crystal	symmetry	case	functional	calculated band gap Eg [eV]	observed
HInO2	Pmn2_1	(100) surface plane, 4.9 Å slab	revPBE+D3(BJ)	1.67	HInO2 (Pmn21): optical gap = 3.7 eV (at an unstated temperature, by diffuse reflectance, on a powder)